First-principles data

At the PBE+D3(BJ) level, MoReS4 in C2/m (-1% uniaxial strain along [001]) shows a density of states N(E) averaged over approximately E_F ± 0.4 eV of 0.415 states/eV per atom, an E(ε) − E(0) of 0.939 meV per atom and a stress along the uniaxial loading direction (positive for tension) of -1.588 GPa.
According to DFT-PBEsol, YSc2In2N5 in Immm (-2% biaxial strain in the (100) plane) has a lattice constant a of 3.325 Å, a lattice parameter b of 4.581 Å, a unit-cell parameter c of 15.83 Å, a D_calc of 6.593 g cm⁻³, an average nearest-neighbour interatomic distance of 2.263 Å and a shortest bond length from N to its first coordination sphere of 2.233 Å.
According to DFT (LDA), AuScBr4 in C2/m (remark: without LO-TO splitting) has a highest-frequency Γ mode without LO–TO splitting of 267 cm-1.
According to DFT-PBEsol, SMoO6 in P21/m, #11 has an atomic volume of 13 Å³ per atom. Measurements on SMoO6 (C2/c) find a volume of 14.02 Å³/atom (diffraction).
According to PET-OMAD-S (machine-learned potential), Cu6SbAsS8 in Pm (remark: without LO-TO splitting) has a highest-frequency Γ mode without LO–TO splitting of 324 cm-1.
At the PBE0@PBE level, an ultrathin sheet of Bi3AsSeSTe4 (lattice parameters set to Bi3SbSeSTe4 values) (remark: doubtful) shows an electron affinity of 4.1 eV.
At the DFT-PBE level, Ga2BAs3 in P3m1 (+3.6% biaxial strain in the (10-10) plane) shows an atomic volume of 22 Å³ per atom.
At the PET-OMAD-S (machine-learned potential) level, ordered Hg0.875Zn0.125Se0.375Te0.625 in R3m, #160 shows an atomic volume of 32 Å³ per atom.
According to PET-OMat-S (machine-learned potential), MnFe2 in Fmmm, #69 has a bulk modulus B of 169 GPa.
According to DFT-PBE, Zr2FeSe2S2 in Cm, #8 (-0.5% (001) biaxial strain) has a lattice constant a of 13.88 Å, a lattice parameter b of 3.706 Å, a unit-cell parameter c of 6.478 Å, a D_calc of 5.123 g cm⁻³, an average nearest-neighbour interatomic distance of 2.411 Å and a shortest bond length from Fe to its first coordination sphere of 2.219 Å.
According to DFT-PBEsol, RbKAs2F12 in P-1 (remark: without LO-TO splitting) has a highest-frequency Γ mode without LO–TO splitting of 706 cm-1.
At the DFT-PBE level, SrPbZrHfO6 in Pm, #6 (remark: doubtful) shows a direction-averaged hole mass m_h (harmonic mean) of 1.753 m₀.